Benchmark for Gd4TiO4Se4 (C2/m)

Volume. Calculations give 19.7 Å³/atom with DFT (r2SCAN) and 19.98 Å³/atom with DFT (PBE). Measurements give 19.56 Å³/atom (diffraction).

Band gap. Calculations give 0.45 eV with DFT (PBE), 0.73 eV with DFT (r2SCAN) and 1.31 eV with hybrid DFT (HSE06). Experiment gives 0.38 eV (polycrystal, transport gap).